Calculated properties

gamma-germanium nitride
functional: DD-RSH-CAM with spin-orbit coupling
calculated excess of the smallest direct bandgap over the fundamental bandgap at the DD-RSH-CAM level: 0.05 eV

ZnIn2SnSb4 in I-42m
functional: HSE06
HSE06 Fermi surface complexity factor for electrons: 0.6
HSE06 electron effective mass along the lightest direction: 0.02 m_0
effective mass m* of electrons along the axis of largest mass from the HSE06 hybrid functional: 0.02 m_0
smallest HSE06-calculated vertical energy difference between the electron band and the next band near the CB edge: 1.17 eV
assured n-type complexity factor calculated with the HSE06 hybrid functional: 0.6
assured DOS mass m_d* for electrons from HSE06: 0.01 m_0

AlCl5I2(1 1 1) surface in Pmn2_1
functional: r2SCAN+rVV10
surface formation energy: 0.05 J m-2

C2Nb2Ti(1 1 -1) surface in C2/c
functional: r²SCAN
surface formation energy: 2.32 J m-2

MgS4SnTl2 in I-42m
functional: r²SCAN
ρ_calc: 5.50 g/cm^3
energy relative to the most stable decomposition products: 26 meV atom⁻¹
atomisation energy per atom: 3.40 eV per atom

CdCu2In2Se5 in Cm
functional: Boltzmann equation in the hybrid HSE06
proportion of lattice thermal conductivity due to interband phonon tunnelling at room temperature (Boltzmann transport, HSE06): 3.20 %
ratio of maximum to minimum directional lattice thermal conductivity at room temperature from the Boltzmann transport equation with HSE06: 1.18
min. principal κ_L (300 K, BTE, HSE06): 4.27 W m-1 K-1
HSE06 mean relative line width of the phonon modes at room temperature from the Peierls-Boltzmann equation: 3.90 %
directionally averaged HSE06 κ_L at room temperature: 4.55 W m-1 K-1

SbTeY(1 0 2) surface in Pnma
functional: r2SCAN+rVV10
remark: may be polar
surface formation energy: 0.75 J m-2

Bi7F11O5 in C2
functional: r²SCAN
volume per atom: 14.9 A^3/atom
experiment: volume = 14.85 Å³/atom (293 K, diffraction)

GaMnTiZn in Pmmm
functional: r²SCAN
ρ_calc: 6.67 g/cm^3
energy relative to the most stable decomposition products: 16 meV atom⁻¹
atomisation energy per atom: 3.38 eV per atom
DOS at E_F: 0.42 per eV per atom

HgLaSc in P4/nmm
functional: Meep, on r2SCAN
photomask dense-line image contrast: 94.2 %
mask ΔBF between two pitches: 9.6 nm

Fe6Ni5Rh in Cmmm
functional: r²SCAN
volume per atom: 11.5 A^3/atom

MnP-type nickel germanide(2 1 0) surface, non-spin-polarized
functional: r²SCAN
workfunction: 4.97 eV